{"compound": "a single Mo adatom on two layers of pseudomorphic Nb on W(110)", "method": "r2SCAN+rVV10", "remark": "the added element's arrangement is assumed", "d(ad–Nb), shortest, most stable site [Å]": 2.43, "adatom z coordinate at its ground-state site, with the clean surface's topmost atom at z = 0 [Å]": 1.71, "Bader charge at the most stable site [e]": -0.43, "absolute value of the Hirshfeld-projected spin moment on the adatom, most stable site [Bohr magnetons]": 0.00}
{"compound": "hydroxylated α-cristobalite SiO2(101) (single silanols, 4.9 OH/nm²)", "system": "C atom (in C7H9O2Si; bonded to 2 C and Si) of the adsorbed product of the step O-SiPh(OMe)2* + H2O → O-SiPh(OH)(OMe)* + MeOH (earlier: SiPh(OMe)3 binds at O-H and loses OMe as MeOH), adsorbed at an areal density of 0.61/nm²", "method": "HSE06 ΔSCF on r2SCAN+rVV10 geometries", "remark": "its lab check passed, but had no case like this; the product may have lower forms", "C 1s core ionization energy (relative to the vacuum level of the surface with no adsorbate, calibrated using one experimental peak) [eV]": 289.80}
{"compound": "HfC", "space_group": "Fm-3m", "experiment": "a = 4.64 Å (powder, X-ray diffraction)", "method": "DFT-r2SCAN", "lattice parameter along the a axis [Å]": 4.639}
{"compound": "gaseous CH3Si(CH2)CH3", "method": "ωB97M-V//ωB97X-D3(BJ)", "remark": "not checked against measurements", "IE_ad [eV]": 7.63}
{"compound": "amorphous In-Ga-Zn oxide (In:Ga:Zn = 2:3:1)", "system": "defect-free, quenched sample 2", "method": "HSE06 ΔSCF on r2SCAN geometries", "remark": "such values missed their lab check; a learned potential made the glass", "shift in mean XPS binding energy difference (O 1s − In 3d), referenced to crystalline In2O3 [eV]": 0.04, "change in the average O 1s − Ga 2p binding energy difference relative to crystalline β-Ga2O3 [eV]": -0.20, "shift in mean XPS binding energy difference (O 1s − Zn 2p), referenced to crystalline ZnO [eV]": -0.44}
{"compound": "SiBr2I2(ads) → SiBrI2(ads) + Br(ads) on Si-terminated TaSi2(10-12)", "method": "harmonic transition-state theory on RPBE//rev-vdW-DF2", "remark": "the path may rise further; only an estimate, as no saddle converged; further bonds break past the saddle; the reactant is unbound in this method, so this means little", "log10 k_f(200 °C) in s⁻¹": 10.0, "log10 k_f(300 °C) in s⁻¹": 10.5, "log10 k_f(400 °C) in s⁻¹": 10.8}
{"compound": "gas-phase reaction Mg(dmap)2 → Mg(dmap) + dmap", "system": "dmap: 1-dimethylamino-2-propoxo", "method": "r2SCAN-D4//PBE0-D3(BJ)", "remark": "not checked against measurements", "bond dissociation energy at 298 K (as an enthalpy) [kJ mol⁻¹]": 445.5}
{"compound": "clean AlN(10-10)", "system": "surface Al atom (bonded to 3 N, and to O of the adsorbate; level with the adsorbate-free surface's top heavy atom; Al-N 1.84 to 1.89 Å, Al-adsorbate O 1.83 Å) beside reacted acetic acid (split into C2H3O2 (on Al) and H (on N)), adsorbed at an areal density of 1.08/nm²", "method": "r2SCAN ΔSCF on r2SCAN+rVV10 geometries", "remark": "its lab check passed, but had no case like this; its calibration, in a metal, may not carry over; other products may be lower", "Al 2p3/2 core ionization energy (relative to the vacuum level of the surface with no adsorbate, calibrated using one experimental peak) [eV]": 78.60}
{"compound": "surface-bound CH3 on the mixed Al/Rh-terminated (110) plane of RhAl", "system": "simulation cell of 1.01 nm² in the surface plane", "method": "RPBE//rev-vdW-DF2", "remark": "not checked against measurements; a forced packing, past saturation", "adsorption energy per adsorbate averaged over the adlayer, 11.9 per square nanometre, negative if bound [eV]": -0.56}
{"compound": "H loss from adsorbed cyclopentadienyl to give cyclo[CCHCHCHCH]* and H* on Ru(10-11)", "method": "rev-vdW-DF2", "remark": "this method missed its lab check", "E_a from the adsorbed reactant [eV]": 0.65}
{"compound": "SiH2Cl(ads) → SiHCl(ads) + H(ads) on Si-terminated CoSi2(111)", "method": "rev-vdW-DF2", "silicon-hydrogen distance in the activated complex (bond being broken) [Å]": 2.10, "magnitude of the TS imaginary frequency with the slab atoms held fixed [cm^-1]": 161, "transition-state net Bader charge of the adsorbate [e]": -0.36, "zero-point vibrational energy correction to the forward reaction barrier [eV]": -0.05}
{"compound": "a bilayer of α-In2Se3 (fourfold side down) with its upper layer shifted 1/6 of the cell's long diagonal from AbBcA AbBcA stacking", "system": "sites lettered from the bottom, anions in capitals, AbBcA BcCaB is at 1/3", "method": "r2SCAN+rVV10", "remark": "not checked against measurements; rough, as the gap is nearly or fully closed; a layer's own planes slip at some shifts, so it may keep its form only by symmetry", "energy relative to AbBcA BcCaB stacking [meV per unit cell]": 56.22, "perpendicular distance between facing atomic planes of neighbouring layers [Å]": 3.424, "electrostatic potential step Δφ across the slab (vacuum above minus below) [mV]": -2478.0}
{"compound": "gaseous SiPhF3", "system": "name: trifluoro(phenyl)silane", "method": "r2SCAN-D4//ωB97X-D3(BJ)", "remark": "not checked against measurements; the ion is at best metastable; a dipole-bound anion wouldn't show in this basis", "adiabatic electron affinity (AEA) [eV]": 0.08}
{"compound": "cubic Laves phase Zn2Hf", "method": "rev-vdW-DF2", "maximum phonon frequency without LO-TO splitting [cm^-1]": 277, "zero-point vibrational energy [eV atom⁻¹]": 0.024, "vibrational contribution to the molar entropy at 298 K, per mole of formula units [J/(mol K)]": 117.3}
{"compound": "adsorbate-free Si(100) with p(2×2) dimer buckling", "system": "lateral cell area: 1.18 nm²", "method": "r2SCAN+rVV10", "energy of the highest occupied electronic state of the slab with respect to the vacuum level [eV]": -5.35, "conduction band minimum of the slab relative to vacuum [eV]": -4.90}
{"compound": "HfZrO4 (HZO)", "space_group": "Pc", "system": "Co interstitial migration, an ordered alloy, path: the lowest for long-range travel along one line, charge 0", "method": "DFT-PBEsol", "remark": "a rival form or path lies close; the supercell may bias an open shell's anisotropy; not checked against measurements", "slope of migration energy vs. tensile biaxial strain in the (001) plane [meV/%]": -84, "strain sensitivity of the diffusion (migration) barrier, ∂E_m/∂ε, uniaxial stress along [100], tension positive [meV/%]": -40}